Simulation summary

Mn₄HgPb (P6̄m2, hexagonal) by DFT (PBEsol) → lattice constant a 4.546 Å, lattice constant c 5.461 Å, density 10.66 g/cm³, mean distance to the nearest neighbour 2.623 Å, shortest distance from Hg to its first shell of neighbours 2.625 Å, longest distance from Hg to its first shell of neighbours 2.933 Å
TbNi₁₂B₆ (R3̄m, rhombohedral) by DFT (PBE) → lattice constant a 9.475 Å, lattice constant c 7.367 Å
Ba₂RuNbO₆ (P4/mmm, tetragonal) by DFT (PBEsol) → lattice constant a 4.050 Å, lattice constant c 8.010 Å, density 7.137 g/cm³, mean distance to the nearest neighbour 2.152 Å, shortest distance from O to its first shell of neighbours 1.960 Å, longest distance from O to its first shell of neighbours 2.045 Å
GdCu₉In₂ (P4/mbm, tetragonal) by PBE+U → lattice constant a 8.508 Å, lattice constant c 5.017 Å
anatase-type ZrO2 (I41/amd), -2% biaxial strain in the (110) plane by DFT (PBEsol) → lattice constant a 4.013 Å, lattice constant c 10.45 Å, density 4.869 g/cm³, mean distance to the nearest neighbour 2.064 Å, shortest distance from O to its first shell of neighbours 2.064 Å, longest distance from O to its first shell of neighbours 2.127 Å; vs observed: unstrained ZrO2 (monoclinic, P21/c): density 5.83 g/cm³ (theoretical (fully dense))
Ru₅Rh (Pmm2, orthorhombic), biaxial ε∥ = +1%, (001) plane by DFT (PBE) → lattice constant a 2.750 Å, lattice constant b 13.02 Å, lattice constant c 4.691 Å, density 12.03 g/cm³, mean distance to the nearest neighbour 2.665 Å, shortest distance from Ru to its first shell of neighbours 2.651 Å
B1 PbTe, at 3 GPa by DFT (PBEsol) → lattice constant a 6.320 Å, density 8.810 g/cm³, mean distance to the nearest neighbour 3.160 Å, shortest distance from Pb to its first shell of neighbours 3.160 Å, longest distance from Pb to its first shell of neighbours 3.160 Å, change in volume -5.654 %; vs observed: PbTe (Fm-3m) at ambient pressure: density 8.16 g/cm³ (given as specific gravity); PbTe (cubic, Fm-3m) at ambient pressure: a = 6.452 Å (298 K)
BaSrZr₂O₆ (Amm2, orthorhombic) by DFT (PBEsol) → lattice constant a 8.318 Å, lattice constant b 5.884 Å, lattice constant c 5.898 Å, density 5.792 g/cm³, mean distance to the nearest neighbour 2.212 Å, shortest distance from Ba to its first shell of neighbours 2.900 Å
PbRhAs₂ (R3m, rhombohedral), at 4 GPa by DFT (PBEsol) → lattice constant a 3.848 Å, lattice constant c 22.20 Å, density 8.048 g/cm³, mean distance to the nearest neighbour 2.429 Å, mean distance from the Rh site to its 4 nearest neighbours 2.337 Å
Ga5AlN6 (R3), +0.5% uniaxial strain along [0001] by DFT (r2SCAN) → lattice constant a 5.492 Å, lattice constant c 15.56 Å, density 5.633 g/cm³, mean distance to the nearest neighbour 1.924 Å, shortest distance from Ga to its first shell of neighbours 1.942 Å, longest distance from Ga to its first shell of neighbours 1.964 Å
TaNbN₂ (Imm2, orthorhombic) by DFT (PBEsol) → lattice constant a 2.886 Å, lattice constant b 2.886 Å, lattice constant c 10.21 Å, density 11.79 g/cm³, mean distance to the nearest neighbour 2.205 Å, shortest distance from Nb to its first shell of neighbours 2.209 Å
Sn₂Si (Imma, orthorhombic), uniaxially strained by +1% along [010] by DFT (r2SCAN) → lattice constant a 4.331 Å, lattice constant b 4.424 Å, lattice constant c 18.65 Å, density 4.935 g/cm³, mean distance to the nearest neighbour 2.639 Å, shortest distance from Sn to its first shell of neighbours 2.643 Å
HgFeAl₄Se₈ (F4̄3m, cubic) by DFT (PBEsol) → lattice constant a 10.68 Å, density 5.432 g/cm³, mean distance to the nearest neighbour 2.508 Å
stannite Cu₂CdSnS₄ (I4̄2m, tetragonal), biaxial ε∥ = -1.2%, (001) plane by DFT (r2SCAN) → lattice constant a 5.518 Å, lattice constant c 11.05 Å, density 4.800 g/cm³, mean distance to the nearest neighbour 2.349 Å, shortest distance from Sn to its first shell of neighbours 2.434 Å, longest distance from Sn to its first shell of neighbours 2.434 Å; vs observed: unstrained Cu2CdSnS4 (I-42m): a = 5.593, c = 10.844 Å (powder XRD); unstrained Cu2CdSnS4 (tetragonal, I-42m): density 4.766 g/cm³ (X-ray density)
CaZrC₄ (P1̄, triclinic), biaxial ε∥ = +1.2%, (001) plane by DFT (PBEsol) → lattice constant a 3.557 Å, lattice constant b 3.962 Å, lattice constant c 6.356 Å, density 3.874 g/cm³, mean distance to the nearest neighbour 1.662 Å, shortest distance from Zr to its first shell of neighbours 2.272 Å
HfTiV₂O₈ (Cmm2, orthorhombic), uniaxially strained by -1.2% along [100] by DFT (PBE) → lattice constant a 6.447 Å, lattice constant b 6.656 Å, lattice constant c 6.088 Å, density 5.800 g/cm³, mean distance to the nearest neighbour 1.888 Å, shortest distance from V to its first shell of neighbours 1.790 Å
Sc₂In₃AlN₆ (Pmm2, orthorhombic), at 8 GPa by DFT (PBEsol) → lattice constant a 3.135 Å, lattice constant b 4.483 Å, lattice constant c 9.439 Å, density 6.826 g/cm³, mean distance to the nearest neighbour 2.174 Å, shortest distance from Sc to its first shell of neighbours 2.132 Å
MgCu₂ (I4/mmm, tetragonal) by DFT (r2SCAN) → lattice constant a 3.046 Å, lattice constant c 8.953 Å, density 6.053 g/cm³, mean distance to the nearest neighbour 2.551 Å; vs observed: MgCu2 (phase not stated): density 5.8317 g/cm³ (single crystal, 80 K)
L10 NiFe (P4/mmm, tetragonal) by DFT (PBEsol) → lattice constant a 2.468 Å, lattice constant c 3.535 Å, density 8.836 g/cm³, mean distance to the nearest neighbour 2.468 Å; vs observed: a = 2.533, c = 3.582 Å (tetrataenite, tetraauricupride type, primitive tetragonal cell, Z=1); NiFe (tetrataenite, P4/mmm): density 8.275 g/cm³ (calculated from cell)
RbAu₄In₆ (P6̄m2, hexagonal) by DFT (r2SCAN) → lattice constant a 8.192 Å, lattice constant c 4.480 Å, density 9.962 g/cm³, mean distance to the nearest neighbour 2.924 Å; vs observed: a = 8.079, c = 4.486 Å (293 K, diffraction)
CoCu (Cmmm, orthorhombic) by DFT (PBEsol) → lattice constant a 2.588 Å, lattice constant b 4.046 Å, lattice constant c 4.183 Å, density 9.287 g/cm³, mean distance to the nearest neighbour 2.402 Å
K₃CrF₇ (P4/mbm, tetragonal) by PBE+U → lattice constant a 8.046 Å, lattice constant c 5.663 Å
Zr₂Te₃ (R3̄, rhombohedral), uniaxially strained by +1% along [0001] by DFT (PBEsol) → lattice constant a 6.802 Å, lattice constant c 20.33 Å, density 6.913 g/cm³, mean distance to the nearest neighbour 2.870 Å, shortest distance from Te to its first shell of neighbours 2.855 Å, longest distance from Te to its first shell of neighbours 2.921 Å
AlGaO₃ (R3̄, rhombohedral), biaxial ε∥ = +1.5%, (0001) plane by DFT (PBEsol) → lattice constant a 4.960 Å, lattice constant c 13.14 Å, density 5.152 g/cm³, mean distance to the nearest neighbour 1.901 Å, shortest distance from Al to its first shell of neighbours 1.894 Å, longest distance from Al to its first shell of neighbours 1.974 Å